Computed values

## Ti4SnC2 (space group R-3m)
r²SCAN results
cell volume per atom: 14.3 Å^3/atom

## rhombohedral cesium calcium indium iodide Cs3CaIn3I8 (space group R-3m)
r²SCAN+rVV10 results
cell volume per atom: 50.1 Å^3/atom

## tetragonal lanthanum iridium phosphide LaIr2P2 (space group I4/mmm)
r²SCAN results
cell volume per atom: 17.7 Å^3/atom

## monoclinic thallium mercury vanadium chloride TlHgVCl4 (space group P21/m)
r²SCAN+U+rVV10 results
cell volume per atom: 29.9 Å^3/atom

## monoclinic barium plutonium niobium oxide Ba2PuNbO6 (space group C2/m)
r²SCAN+U results
cell volume per atom: 15.8 Å^3/atom

## monoclinic Np(HF2)F4 (space group C2/m)
r²SCAN+rVV10 results
cell volume per atom: 13.2 Å^3/atom

## Rb2FeIF6 (space group I4/mmm)
r²SCAN+U results
cell volume per atom: 20.8 Å^3/atom

## monoclinic thallium uranium hafnium telluride Tl2U2HfTe6 (space group C2/m)
r²SCAN+rVV10 results
cell volume per atom: 36.0 Å^3/atom

## YSb4Te7 (space group P-3m1)
r²SCAN+rVV10 results
cell volume per atom: 32.8 Å^3/atom

## MoFePt6 (space group P4/mmm)
r²SCAN results
cell volume per atom: 15.0 Å^3/atom

## hexagonal Ti-Rh-Pt-In compound Ti3RhPtIn3 (space group P-6)
r²SCAN results
cell volume per atom: 17.8 Å^3/atom

## tetragonal molybdenum cobalt boride Mo2CoB2 (space group P4/mbm)
r²SCAN results
cell volume per atom: 10.3 Å^3/atom

## monoclinic La-Ru-Ag compound La6RuAg2 (space group P21/c)
r²SCAN results
cell volume per atom: 31.0 Å^3/atom

## orthorhombic Zn-Ga-Al compound ZnGa2Al2 (space group Ibam)
r²SCAN results
cell volume per atom: 17.7 Å^3/atom

## orthorhombic manganese tantalum vanadium oxide MnTaV2O8 (space group Cmmm)
r²SCAN+U results
cell volume per atom: 10.4 Å^3/atom

## trigonal calcium scandium copper silicide CaScCu2Si2 (space group P-3m1)
r²SCAN results
cell volume per atom: 17.6 Å^3/atom

## Sr2CaS3 (space group Immm)
r²SCAN+rVV10 results
cell volume per atom: 25.8 Å^3/atom

## tetragonal Ba-Mg-In compound BaMgIn6 (space group P4/mmm)
r²SCAN results
cell volume per atom: 29.0 Å^3/atom

## orthorhombic Sr-Ca-Ga compound SrCa5Ga6 (space group Cmmm)
r²SCAN results
cell volume per atom: 25.1 Å^3/atom

## tetragonal Sc-Mg-Ga compound Sc4Mg3Ga (space group P4/mmm)
r²SCAN results
cell volume per atom: 22.0 Å^3/atom

## triclinic Rb4PdSi2O7 (space group P-1)
r²SCAN results
cell volume per atom: 18.9 Å^3/atom

## hexagonal Y-Rh-Al compound Y10RhAl3 (space group P63/mmc)
r²SCAN results
cell volume per atom: 27.6 Å^3/atom

## orthorhombic manganese nickel germanide Mn2Ni5Ge (space group Pbam)
r²SCAN results
cell volume per atom: 11.6 Å^3/atom

## AuCu3-type GdSn3
r²SCAN results
cell volume per atom: 26.0 Å^3/atom
measured: volume = 25.46 Å³/atom (diffraction)

## orthorhombic La-Rh-In compound LaRhIn4 (space group Pmma)
r²SCAN results
cell volume per atom: 23.5 Å^3/atom

## Sr3PbSe4 (space group Pmmm)
r²SCAN+rVV10 results
cell volume per atom: 30.1 Å^3/atom

## orthorhombic La-Mg-Zn compound La3MgZn (space group Cmcm)
r²SCAN results
cell volume per atom: 30.7 Å^3/atom

## Pt (space group Fm-3m)
r²SCAN results
cell volume per atom: 15.3 Å^3/atom
measured: volume = 15.09 Å³/atom (diffraction)

## cubic Zr-Mn-Rh-Ir compound ZrMnRhIr (space group F-43m)
r²SCAN results
cell volume per atom: 16.0 Å^3/atom

## hexagonal titanium niobium boride TiNbB4 (space group P6/mmm)
r²SCAN results
cell volume per atom: 8.9 Å^3/atom

## Ca5AgIn4 (space group P4/mmm)
r²SCAN results
cell volume per atom: 27.6 Å^3/atom

## rhombohedral strontium calcium platinum boride SrCa2Pt7B2 (space group R-3m)
r²SCAN results
cell volume per atom: 16.8 Å^3/atom